Calculations on AgC$_{4}$CuN$_{6}$ (space group Amm2, #38) (2 + 2 superlattice) with r²SCAN+D3(BJ) yield a m$_{e}$* of 0.39 m₀. With PET-OMAD-S (machine-learned potential), we obtain for tin antimonide (space group Pmna, #53) (2 + 2 superlattice) an average volume per atom of 27.6 Å^3/atom. When SnSb (Fm-3m) is measured, the volume is 28.79 Å³/atom (diffraction). Calculations on Ga$_{4}$LaMg (space group F$\bar{4}$3m, #216) with r²SCAN+SOC yield an average volume per atom of 20.5 Å^3/atom. Calculations on VAg2 (space group C2/m) with PET-OMAD-S (machine-learned potential) yield an E$_{form}$ of 0.32 eV per atom. Calculations on zinc blende gallium bismide with PET-OMAD-S (machine-learned potential) yield an average volume per atom of 31.6 Å^3/atom. Calculations on AgAuBa$_{2}$F$_{2}$O$_{4}$Sr$_{2}$ (space group Cm, #8) (2 + 2 superlattice) with HISS+SOC (remark: doubtful) yield a m$_{e}$* of 0.81 m₀. With SCAN, we obtain for Nb2Co4AlGa (space group P4/mmm) (1 + 1 superlattice) a magnetic moment of 0.50 μB per atom. With DFT (PBEsol), we obtain for Cr$_{8}$GaIn (space group P4/n, #85) (2 + 2 superlattice) an E$_{form}$ of 0.13 eV per atom.